C$_{32}$H$_{26}$N$_{2}$O$_{4}$ in P-1, triclinic by HSE06+D3(BJ) (remark: doubtful: the cell isn't fully relaxed) → bulk modulus 12 GPa
In2Ga5P6Sb in R3m, +1.5% biaxial strain in the (0001) plane by PBEsol → strain energy 4.430 meV atom⁻¹, average in-plane stress (tensile positive) 2.150 GPa
PuPt2 in Fd-3m by rev-vdW-DF2 → average DOS within approximately ±0.2 eV of the Fermi level 2.612 states/eV per atom, spin polarisation in the vicinity of the Fermi level 86.03 %, largest local magnetic moment (spin contribution) 5.122 Bohr magnetons
AlAs$_{3}$In$_{2}$ in Imm2, orthorhombic by PET-OMat-S+D3(BJ) (machine-learned potential) → lowest Γ-point phonon frequency excluding acoustic modes (imaginary reported as negative) 50.45 1/cm
AlFe$_{7}$ in I4/mmm, tetragonal, under biaxial strain of +3.6% in the (001) plane, other dimensions fixed by r2SCAN → calculated VBM–CBM gap 0.0 eV
Al$_{5}$MnPt$_{4}$ in P4/mmm, tetragonal by PBEsol (remark: without LO-TO splitting) → highest phonon wavenumber at q = 0 (without LO–TO splitting) 357 1/cm
willemite-II Si3N4 in I-43d, +1.5% biaxial strain in the (001) plane by PBEsol → atomic volume 10 Å³/atom [experiment: unstrained Si3N4 (P63/m): volume = 10.39 Å³/atom (150 K, diffraction)]
Al$_{3}$Cu$_{2}$Rh in P-3m1, trigonal by BEEF-vdW (remark: without LO-TO splitting) → highest phonon wavenumber at q = 0 (without LO–TO splitting) 301 1/cm
Sn5STe4 in C2/m by r2SCAN → enthalpy of formation -0.3 eV/atom
Nb$_{3}$PdV$_{5}$ in Imm2, orthorhombic by PET-OMat-S (machine-learned potential) → atomic volume 15 Å³/atom
HfOS in P213, -1.5% uniaxial strain along [001] by r2SCAN → calculated density 8.255 g/cm^3, average nearest-neighbor distance ⟨d$_{NN}$⟩ 2.235 Å, shortest bond length from Hf to its first coordination sphere 2.068 Å, largest Hf–ligand distance in the first coordination shell 2.078 Å, average Poisson strain 0.481 %
AgCu$_{2}$In$_{2}$Pd$_{3}$ in R3m, rhombohedral by PBEsol → calculated VBM–CBM gap 0.0 eV